Si3P4 in P63; PBE; bulk modulus K 73 GPa
vacancy-ordered double perovskite Cs2PtCl6, +1% [111] uniaxial strain, lateral dimensions fixed; WC; calculated band gap 1.99 eV; vs lab value: unstrained Cs2PtCl6 (Fm-3m): optical gap = 2.16 eV (powder)
ordered W0.6Mo0.4 in Fmmm, (001) in-plane biaxial strain of -3%; PET-MAD-S 1.6 (machine-learned potential); volume 15.3 Å3/atom
rutile HfO2 in P42/mnm, under uniaxial strain of -2% in the [100] direction; PBEsol; static k value 26.0; vs lab value: unstrained HfO2 (phase not stated): static permittivity = 25 (298 K)
NbW3Se8 in P-6m2; rVV10; formation energy -0.54 eV/atom
IrCo2Si6 in P-3m1; PBEsol; average DOS within approximately ±0.2 eV of the Fermi level 0.320 states/eV per atom
InGaPSb in R3m, at 3 GPa; PBE; calculated band gap 0.22 eV
cubic BaTiO3 in Pm-3m, +2% uniaxial strain along [111], other dimensions held; PBEsol; calculated direct band gap 1.802 eV; vs lab value: unstrained BaTiO3 (Pm-3m): band gap = 3.41 eV (thermal gap from high-temperature equilibrium conductivity (above 600 C), conductivity minimum vs PO2)
CsCl-type AlRu; PBE; volume 13.5 Å3/atom; vs lab value: volume = 13.39 Å³/atom (diffraction)
Co2NiCu in Pmm2, -3.6% biaxial strain in (001), no Poisson relaxation; EAM (force field); strain energy 37.90 meV/atom; average in-plane stress (tensile positive) -16.24 GPa
PbSnO2, sheet, both in-plane lattice constants changed by +1%; PET-MAD-S 1.6 (machine-learned potential); strain energy 1.770 meV/atom; mean in-plane 2D stress (positive = tensile) 0.740 N/m
ordered CaZr0.5Ti0.5O3 in P4/mmm; SevenNet-0 (machine-learned potential) (remark: without LO-TO splitting); top zone-centre optical mode 801 1/cm